Ta3Pd2 [R-3m], (10-11) surface
functional: r2SCAN+rVV10
surface energy: 2.42 J m-2

SmNi2As2 [P4/nmm], (103) surface, no spin
functional: DFT-r2SCAN
surface energy: 1.08 J m-2

Cd₄Se₃S [I4̄2m], (103)-oriented surface
functional: r2SCAN+rVV10
surface energy: 0.66 J m-2

zinc beryllium sulfide (Zn₄BeS₅) [I4̄m2], (101)-oriented surface
functional: DFT-r2SCAN
surface energy: 0.66 J m-2

zirconium titanium indium nitride (ZrTiInN) [P3̄m1], (101̄0)-oriented surface
functional: DFT-r2SCAN
surface energy: 1.43 J m-2

KSnAs [P63mc], (11-20) surface
functional: r2SCAN+rVV10
surface energy: 0.62 J m-2

Nb₃Sb₂Te₅ [I4̄3m], (110)-oriented surface
functional: DFT-r2SCAN
remark: may be polar
surface energy: 0.85 J m-2

Mn₂CrSbO₆ [P2₁/c], (102̄)-oriented surface
functional: r2SCAN+U
surface energy: 1.32 J m-2

Zr₆ON₂ [Pnnm], (103)-oriented surface
functional: DFT-r2SCAN
surface energy: 2.02 J m-2

Cd2Ge2AsP3 [C2], (210) surface
functional: DFT-r2SCAN
surface energy: 0.71 J m-2

strontium bismuth scandium oxide (Sr₂BiScO₆) [P2₁/c], (001)-oriented surface
functional: DFT-r2SCAN
surface energy: 1.13 J m-2

La3Zn3Ge2SbO14 [P3], (11-21) surface
functional: DFT-r2SCAN
surface energy: 1.07 J m-2

CrRu₃ intermetallic [P6₃/mmc], (101̄2)-oriented surface
functional: DFT-r2SCAN
surface energy: 2.80 J m-2

epsilon-Fe₃Ge, (101̄0)-oriented surface
functional: DFT-r2SCAN
surface energy: 1.47 J m-2

Ag₂CdGeTe₃Se [Cm], (001)-oriented surface
functional: r2SCAN+rVV10
surface energy: 0.34 J m-2

cerium hafnium oxide (CeHf₇O₁₆) [P1], (011)-oriented surface
functional: DFT-r2SCAN
surface energy: 1.32 J m-2

KSbO3 [R-3], (0001) surface
functional: r2SCAN+rVV10
surface energy: 0.38 J m-2

nickel titanium silicide (Ni₂TiSi) [Fm3̄m], (111)-oriented surface, spin polarization neglected
functional: DFT-r2SCAN
surface energy: 2.10 J m-2

pyrochlore Tl₂Mn₂O₇, (211)-oriented surface
functional: DFT-r2SCAN
surface energy: 1.31 J m-2

body-centered cubic molybdenum, (111)-oriented surface
functional: DFT-r2SCAN
surface energy: 3.21 J m-2
expt.: Mo (Im-3m): mean surface energy = 3 J/m²

strontium zinc antimonide (SrZn₂Sb₂) [P3̄m1], (101̄3)-oriented surface
functional: DFT-r2SCAN
surface energy: 0.47 J m-2

cubic langbeinite Tl₂Mn₂(SO₄)₃, (110)-oriented surface
functional: r2SCAN+U
remark: perhaps lowered by a distortion
surface energy: 0.48 J m-2

CsMoO₂F₃ [Imma], (112)-oriented surface
functional: DFT-r2SCAN
surface energy: 0.19 J m-2

Ca₃Ni₂Sn₇ intermetallic [Cmmm], (131)-oriented surface, spin polarization neglected
functional: r2SCAN+rVV10
surface energy: 0.85 J m-2